First-principles data

compound & space group & system & method & remark & result & experiment \\
\hline
gamma-InSe & R3m, no. 160 & - & RPBE+D3 & - & theoretical lowest direct bandgap 0.302 eV & smallest direct gap = 1.35 eV (rhombohedral) \\
In$_5$AlP$_3$As$_3$ & P3m1, no. 156 & +5.4% shear deformation between [11$\bar{2}$0] and [1$\bar{1}$00] & HSE06@PBE & - & theoretical band gap 0.78 eV & - \\
cristobalite-type BPO$_4$ & I$\bar{4}$, no. 82 & - & r2SCAN meta-GGA & doubtful & orientationally averaged effective hole mass (harmonic average) 3.655 m_e & - \\
ZrHf$_2$SSe$_5$ & P3m1, no. 156 & - & rVV10 & - & volume per atom 25.3 Å³ per atom & - \\
Ni2MnIn & Fm-3m & -1.6% biaxial strain in the (001) plane & PET-OMat-S (machine-learned potential) & - & volume per atom 13.8 Å³ per atom & unstrained Ni2MnIn (Fm-3m): volume = 13.96 Å³/atom (diffraction) \\
Bi$_3$AlO$_6$ & R3, no. 146 & - & r2SCAN meta-GGA & - & theoretical band gap 2.66 eV & - \\
Li$_5$NCl$_2$ & R$\bar{3}$m, no. 166 & uniaxial strain ∥ [1$\bar{1}$00]: +0.75% & optB88-vdW & - & elastic strain energy 0.183 meV/atom; longitudinal stress in uniaxial tension (+) or compression (−) 0.551 GPa & - \\
In$_3$AlO$_6$ & R3, no. 146 & under biaxial strain of +0.8% in the (0001) plane & DFT (PBEsol) & - & volume per atom 11.7 Å³ per atom & - \\
Sr$_2$RuNbO$_6$ & C2/m, no. 12 & - & r2SCAN meta-GGA & - & average DOS within approximately ±0.2 eV of the Fermi level 0.297 states/eV per atom; electron spin polarization in an energy window around E$_F$ -99.87 %; largest single-site spin moment (m$_{max}$) 0.821 μB & - \\
Hg2SeTe & P3m1 & +1% uniaxial strain along [11-20] & SevenNet-0 (machine-learned potential) & - & volume per atom 34.0 Å³ per atom & - \\
CuCo$_2$P$_2$I$_2$ & F$\bar{4}$3m, no. 216 & - & MACE-MPA-0 (machine-learned potential) & - & ΔH$_f$ -0.04 eV/atom & - \\
frankdicksonite (BaF$_2$) & - & - & DFT (PBE) & - & frequency of the lowest Γ-point optical mode (negative values denote imaginary frequencies) 166.9 cm^-1 & - \\
SnGe & C2/m, no. 12 & +2.25% (001) biaxial strain, out-of-plane dimension fixed & optB86b-vdW & - & density of states at the Fermi level 0.547 states/eV per atom; elastic strain energy 9.643 meV/atom; mean in-plane normal stress in the tension-positive convention 2.761 GPa & - \\
InGaO$_3$ & R32, no. 155 & - & DFT (PBE) & - & a 5.332 Å; c lattice constant 14.08 Å; ρ 6.683 g/cm³; avg. NN distance r$_{NN}$ 2.053 Å; minimum first-shell coordination distance d$_{min}$ of Ga 2.002 Å; d$_{max}$ from Ga to its first coordination shell 2.102 Å & - \\
Sc2In2AlGaN6 & Pm & +1% biaxial strain in the (010) plane & PET-MAD-S 1.6 (machine-learned potential) & - & elastic strain energy 3.216 meV/atom; mean in-plane normal stress in the tension-positive convention 4.585 GPa & - \\
HfTiSi$_4$ & Amm2, no. 38 & uniaxial strain ∥ [100]: +0.75% & DFT (PBEsol) & - & theoretical band gap 0.00 eV & - \\
Ti$_2$NiAl$_5$ & P2, no. 3 & - & r2SCAN meta-GGA & - & theoretical band gap 0.00 eV & - \\
rutile WO$_2$ & - & - & PW91 & - & average DOS within approximately ±0.2 eV of the Fermi level 0.300 states/eV per atom & - \\
Mn$_3$SSe$_2$ & C2/m, no. 12 & - & MACE-MPA-0 (machine-learned potential) & - & B$_0$ 57 GPa & - \\
LaAlTa$_2$S$_8$ & Cm, no. 8 & - & DFT (PBE) & - & ΔH$_f$ -1.11 eV/atom & - \\
γ-GaSe & R3m & - & SevenNet-0+D3(BJ) (machine-learned potential) & - & volume per atom 24.8 Å³ per atom & GaSe (P63/mmc): volume = 24.24 Å³/atom (diffraction) \\
Sr$_2$TiSnO$_6$ & I4/m, no. 87 & - & DFT (PBEsol) & - & ΔH$_f$ -2.80 eV/atom & - \\
TiRuO$_3$ & R3c, no. 161 & external pressure of 5 GPa & r2SCAN meta-GGA & - & a 4.830 Å; c lattice constant 14.94 Å; ρ 6.498 g/cm³; avg. NN distance r$_{NN}$ 1.953 Å; minimum first-shell coordination distance d$_{min}$ of Ti 1.933 Å; d$_{max}$ from Ti to its first coordination shell 2.093 Å & - \\
2H-SiGe & - & - & MACE-MPA-0 (machine-learned potential) & without LO-TO splitting & highest optical phonon frequency at Γ 320 cm^-1 & Si0.5Ge0.5 (diamond-type random alloy, Fd-3m): highest zone-centre phonon = 490 cm⁻¹ (film, 300 K, Raman scattering) \\
MgVAsO6 & Cm & +0.75% uniaxial strain along [001] & r2SCAN meta-GGA & doubtful & conduction-band effective mass 2.93 m_e & - \\
L10 FePd & P4/mmm, no. 123 & external pressure of 10 GPa & PET-OMat-S (machine-learned potential) & without LO-TO splitting & highest optical phonon frequency at Γ 268 cm^-1 & - \\
CuPt-ordered InAlP2 & R3m & - & r2SCAN+D3(BJ) & - & volume per atom 22.7 Å³ per atom & - \\
Ge2Sb2S5 & Cm & - & DFT (PBEsol) & doubtful: the gap is so narrow that the bands may be crossed or inverted & theoretical band gap 0.08 eV & - \\
Si$_3$N$_2$O$_3$ & Cmc2$_1$, no. 36 & - & MACE-MPA-0 (machine-learned potential) & - & frequency of the lowest Γ-point optical mode (negative values denote imaginary frequencies) 140.7 cm^-1 & - \\
CeAsS & P4/nmm & - & MACE-MPA-0 (machine-learned potential) & - & ΔH$_f$ -1.56 eV/atom & - \\
InAlN$_2$ & Pmc2$_1$, no. 26 & - & r2SCAN+rVV10 & - & theoretical band gap 1.65 eV & Al0.5In0.5N (alloy, wurtzite, P63mc): optical gap = 2.56 eV (film, sputtered on sapphire, degenerate n-type 10^20-10^21 cm-3, Burstein-Moss shifted) \\
Sc$_5$PtSb$_3$ & P6$_3$/mcm, no. 193 & - & DFT (PBE) & - & average DOS within approximately ±0.4 eV of the Fermi level 0.926 states/eV per atom & - \\